Calculated properties

Within r2SCAN, hexagonal close-packed Ni is found to have an electronic DOS in a window of about ±0.4 eV centered on the Fermi energy of 1.404 states/eV per atom, a DOS spin polarization near E_F of -78.32 % and a highest spin moment of any atom of 0.719 μB. Experiment gives Ni (Fm-3m) an ordered moment of 0.62 μB (for Ni, neutron scattering).